DFT results

According to DFT (r2SCAN), LiZnPS4 in I-4 has a cell volume per atom of 21.4 Å³/atom. Experimentally, LiZnPS4 (I-4) has a volume of 20.96 Å³/atom (diffraction).